{"compound": "TlAlPAs", "space_group": "Cc", "method": "SOGGA11-X", "computed minimum direct energy gap [eV]": 2.661}
{"compound": "CdZn4SSe4", "space_group": "I-4m2", "method": "r²SCAN+D3(BJ)", "computed minimum direct energy gap [eV]": 1.672}
{"compound": "lead dioxide", "space_group": "I4/m", "system": "-4.5% uniaxial strain along [110], other dimensions held", "method": "GGA-PBEsol", "computed minimum direct energy gap [eV]": 0.646}
{"compound": "Rb2Pt", "space_group": "Fm-3m", "system": "on the lattice of Cs2Pt", "method": "WC", "computed minimum direct energy gap [eV]": 1.341}
{"compound": "TiW2O8", "space_group": "P-3m1", "system": "on the lattice of HfW2O8", "method": "HSE06+D3", "computed minimum direct energy gap [eV]": 3.957}
{"compound": "Sn4STe3", "space_group": "R-3m", "system": "on the lattice of Pb4STe3", "method": "HISS+SOC", "computed minimum direct energy gap [eV]": 0.299}
{"compound": "AgCuCdSnSeS3", "space_group": "P1", "system": "+1.5% biaxial strain in the (010) plane", "method": "HISS", "computed minimum direct energy gap [eV]": 1.630, "energy relative to the unstrained structure [meV per atom]": 2.547, "mean in-plane stress (negative in compression) [GPa]": 1.153}
{"compound": "Na2PdO3", "space_group": "C2/m", "method": "HSE", "computed minimum direct energy gap [eV]": 2.971}
{"compound": "BaMgAsF", "space_group": "P4/nmm", "system": "on the lattice of BaMgPF", "method": "HSE", "computed minimum direct energy gap [eV]": 2.221}
{"compound": "Ga4BSb5", "space_group": "Imm2", "method": "HSE", "computed minimum direct energy gap [eV]": 0.665, "directionally averaged hole effective mass (harmonic mean) [m_e]": 0.097}
{"compound": "Ga2Al2B3P7", "space_group": "I-4m2", "method": "HSE", "computed minimum direct energy gap [eV]": 1.496}
{"compound": "InGa5As6", "space_group": "P3m1", "system": "on the lattice of InGa5P6", "method": "HSE", "computed minimum direct energy gap [eV]": 1.250}
{"compound": "silver aluminium selenide", "space_group": "P-4m2", "system": "+1.5% biaxial strain in the (001) plane, other dimensions held", "method": "HSE", "computed minimum direct energy gap [eV]": 1.730, "measured": "unstrained AgAlSe2 (chalcopyrite, I-42d): band gap = 2.55 eV"}
{"compound": "SrCu2O2", "space_group": "I41/amd", "system": "+1% uniaxial strain along [001]", "method": "HSE03", "computed minimum direct energy gap [eV]": 2.962, "measured": "SrCu2O2 (I41/amd): band gap = 3.2 eV (p-type)"}
{"compound": "Cu3TaS3Te", "space_group": "R3m", "system": "+1.12% shear strain between [0001] and [1-100]", "method": "GGA-PBEsol", "computed minimum direct energy gap [eV]": 2.027}
{"compound": "BaScAgS2Se", "space_group": "Cmcm", "method": "optB88-vdW", "computed minimum direct energy gap [eV]": 1.219}
{"compound": "Bi2SSeTe", "space_group": "P21/m", "method": "HSE06+D3(BJ)", "computed minimum direct energy gap [eV]": 1.039, "directionally averaged hole effective mass (harmonic mean) [m_e]": 0.218}
{"compound": "thortveitite-type yttrium pyrosilicate", "system": "+1% biaxial strain in the (001) plane", "method": "revTPSS", "computed minimum direct energy gap [eV]": 4.943}
{"compound": "NaAgHgSiTe4", "space_group": "I-4", "method": "rSCAN", "computed minimum direct energy gap [eV]": 1.041}
{"compound": "RbCa2Cl5", "space_group": "Immm", "system": "at 6 GPa", "method": "ωB97X", "computed minimum direct energy gap [eV]": 11.43}
{"compound": "BeCd2Te3", "space_group": "P3m1", "method": "HSE", "computed minimum direct energy gap [eV]": 1.950}
{"compound": "Ge5S4Se", "space_group": "I4/mmm", "method": "HISS", "computed minimum direct energy gap [eV]": 0.429}
{"compound": "Mg3NSb", "space_group": "Pm-3m", "system": "+1.6% biaxial strain in the (001) plane", "method": "HSE", "computed minimum direct energy gap [eV]": 1.403, "measured": "Mg3NSb (Pm-3m): smallest direct gap = 1.3 eV (film, 295 K, optical absorption onset)"}
{"compound": "In2Al3N5", "space_group": "R3m", "system": "at 20 GPa", "method": "DSH+SOC", "computed minimum direct energy gap [eV]": 2.811}